AM05 run on KLaC2O6 (Cm), (001) in-plane biaxial strain of +3% finished: volume = 14.1 A^3/atom
PET-OMat-S (machine-learned potential) run on CoNi2Cu2 (R3m), pressure: 15 GPa finished: volume = 10.4 A^3/atom
PET-OMat-S (machine-learned potential) run on CdZn5S6 (Cm), +1.6% biaxial strain in the (100) plane finished: volume = 21.5 A^3/atom
PBEsol run on wurtzite ZnSe, (0001) in-plane biaxial strain of +1.5% finished: volume = 22.9 A^3/atom; vs measured: unstrained ZnSe (P63mc): volume = 22.39 Å³/atom (diffraction)
SevenNet-l3i5 (machine-learned potential) run on NiMnSb (I-4m2) (remark: not the ground state) finished: volume = 17.1 A^3/atom; vs measured: NiMnSb (F-43m): volume = 17.23 Å³/atom (diffraction)
r2SCAN run on Ta5Al2C3 (R-3m) finished: volume = 13.7 A^3/atom
PBE run on Hf4AlN3 (P63/mmc) finished: volume = 13.7 A^3/atom
PBE run on InGaAl2O6 (R3), (10-10) in-plane biaxial strain of -1% finished: volume = 10.0 A^3/atom